Calculated properties

formula	symmetry	system	functional	result	lab value
silver hafnium telluride (Ag3HfTe4)	P-43m	(111) surface plane	r2SCAN meta-GGA	surface energy 0.40 J m-2	-
Ba2ZnTeO6	Fm-3m	-	HSE06 hybrid DFT	calculated E_g 2.76 eV	Ba2ZnTeO6 (12-layer polytype, R-3m): band gap 3.52 eV (powder, UV-visible absorption)
Sc2GeTe4	C2/m	neutral Te vacancy, Te-rich	r2SCAN meta-GGA	formation energy E_f 2.73 eV	-
hafnium oxide (Hf4O)	Cmce	-	r2SCAN meta-GGA	shear modulus 84 GPa; Young modulus 211 GPa	-
Nd3Se2I5	Pnma	(010) surface plane	r2SCAN+rVV10	surface energy 0.20 J m-2	-
magnesium zinc sulfide (Mg3ZnS4)	I-42m	-	r2SCAN meta-GGA	energy separation to the next conduction band at the CBM 0.39 eV; closest approach in energy of the top valence band to the next lower band around the VBM 0.00 eV; hole effective mass in the lightest direction 1.37 m_0; largest principal effective mass of holes 1.39 m_0; abs(E_v↑ − E_v↓) 0.00 eV; energy separation to the next band at the valence band maximum 0.00 eV	-
ZrTiAs	Pnma	(112) surface	r2SCAN+rVV10	surface energy 2.11 J m-2	-
cubic perovskite RbPaO3	-	(100) surface plane	r2SCAN meta-GGA	surface energy 0.88 J m-2	-